First-principles data

Compound  Space group  System  Functional  Remark  Electron affinity [eV]  experiment
InGaSe2  P-3m1  sheet, 3 layers  PBE+D3(BJ)  doubtful  4.69  -
Al2TeS  -  two-dimensional crystal  PBEsol  doubtful  3.88  -
HfSnO4  -  (010)-oriented film, approximately 7 Å in thickness, {100}-oriented in the parent tetragonal frame, selenium in place of the outermost oxygen  optB88-vdW  -  5.51  -
zinc blende MgSe  F-43m  (110) surface, thickness t = 16.8 Å  r2SCAN  -  3.15  -
SnSi2Ge3  I-4m2  (100) surface, 4.0 Å thick hydrogen-passivated film  PBEsol  -  3.28  -
GaAlNP  R3m  (11-20) surface, thickness t = 5.3 Å  PBE  -  4.61  -
Cs2Se3  Cmc21  (100) surface, thickness t = 4.1 Å  PBE0@PBE  -  2.39  -
cubic SrF2  Fm-3m  (111) surface, thickness t = 10.1 Å  HSE06@PBE  -  1.17  -
Ga3AlN4  P3m1  (11-20) surface, thickness t = 8.0 Å  PBE  -  3.95  -
rock salt BaS  -  (110) surface, thickness t = 8.9 Å  LDA  -  2.16  BaS (cubic, Fm-3m): electron affinity 0.84 eV (800 K)
Si3H  -  two-dimensional crystal, outermost H replaced by F  WC  -  5.80  -
monoclinic NaOH  -  (010) surface, thickness t = 8.4 Å  SCAN  -  1.25  -
KNaTe  Pnma  (001) surface, thickness t = 18.7 Å  PBEsol+D3(BJ)  -  1.79  -
Sc4InN5  Immm  (010) surface, thickness t = 6.8 Å  PBEsol  -  3.23  -
Mg4CdO5  Immm  (010) surface, thickness t = 6.5 Å  LDA  -  3.00  -
MgInAlO4  R3m  (11-20) surface, thickness t = 6.6 Å  PBEsol  -  4.00  -
Ga2AlAs3  I-4m2  (100) surface, 8.1 Å film  LAK  -  3.84  -
B3 BeTe  -  (110) surface, thickness t = 9.9 Å  r²SCAN+D4  -  3.53  -
H2CdO2  P-3m1  sheet, 4 layers  r2SCAN  -  2.09  -
CdBiS2Br  C2/m  (010) surface, 4.0 Å film  HSE06@PBE  -  3.66  -
zinc blende SiGe  F-43m  (110) surface, 11.9 Å thick hydrogen-passivated film  PBE0@PBE  -  2.88  -
TlBiSeTe  R3m  (11-20) surface, thickness t = 4.4 Å  optB88-vdW  -  3.71  -
O3-type NaCrS2  R-3m  (11-20) surface, thickness t = 8.8 Å  r2SCAN  -  4.05  -
Pb3SnO4  Pmm2  sheet, 2 layers  LDA  doubtful  3.64  -
WSSe  R3m  two-dimensional crystal, number of layers: 2  LDA  doubtful  4.92  -
Bi2Sb4Te9  -  two-dimensional crystal  LAK  -  4.14  -
Ga3B2As4Sb  R3m  (11-20) surface, thickness t = 7.7 Å  PBE  -  4.07  -
YScInN3  Imm2  (010) surface, thickness t = 7.0 Å  HSE03  -  2.19  -
α-GeSe  -  two-dimensional crystal, 1L  rev-vdW-DF2  -  3.54  GeSe (Pnma): electron affinity 4.27 eV (ionisation energy less the band gap)
YScO3  R3c  (11-20) surface, thickness t = 11.1 Å  LDA  -  2.65  -
Cs2SnI6  Fm-3m  (111) surface, thickness t = 20.0 Å  PBE+D3  -  5.51  -
hexagonal La2O3  -  (0001) surface, thickness t = 12.1 Å  PBE  -  1.30  La2O3 (P-3m1): electron affinity 1.9 eV